DFT results

According to PBEsol+D3(BJ), hexagonal ZnTe (space group #186) (under biaxial strain of +2% in the (0001) plane, other dimensions fixed) has a theoretical minimum vertical band gap of 0.978 eV. When unstrained ZnTe (F-43m) is measured, the band gap is 2.39 eV (2 K).
At the PBEsol level, hexagonal SnAuSc (space group #187) shows a polycrystalline longitudinal sound velocity of 4.048 km s⁻¹, a speed of sound (shear waves, polycrystal) of 2.114 km s⁻¹ and a Debye temperature from elastic constants of 258.8 K.
According to HSE06, Ag2ZnSiS4 (space group Pc) (+3% uniaxial strain along [010]) has a largest Si–ligand distance in the first coordination shell of 2.143 angstrom and a mean transverse strain ε_trans of -0.975 %.
According to PBEsol, tetragonal Pt18Fe4CrV (space group #139) (under biaxial strain of -2.4% in the (001) plane, other dimensions fixed) (remark: not the ground state) has a mean distance to the closest neighbouring atom of 2.664 angstrom, a min. Pt–1NN distance of 2.661 angstrom and a largest Pt–ligand distance in the first coordination shell of 2.717 angstrom.